[AK13] ordered ZnS0.4Se0.4Te0.2 (No. 44): calculated minimum direct energy gap = 2.457 eV
[PET-MAD-S 1.6 (machine-learned potential)] TaCs3Te2Po2 (No. 42): lowest optical phonon frequency at Γ (imaginary shown as negative) = 24.51 cm⁻¹
[vdW-DF-cx] tetragonal zircon BiVO4 (I41/amd) (remark: without LO-TO splitting): highest Γ-point phonon frequency = 858 cm⁻¹ [experiment: highest zone-centre phonon 858 cm⁻¹ (Raman)]
[evGW@r2SCAN] OsBa2H6 (No. 225): calculated band gap = 3.69 eV
[r2SCAN] ordered Ga0.25Al0.75N (No. 12), -1% biaxial strain in the (001) plane: V/N = 8.4 A^3/atom
[PBEsol] AuRbKBr3F (No. 6): formation energy from the elements = -1.38 eV per atom
[HISS] KRb2Cu3AsP (R3m): calculated band gap = 2.30 eV
[PBEsol] Hf2SbS (No. 160): bulk modulus = 130 GPa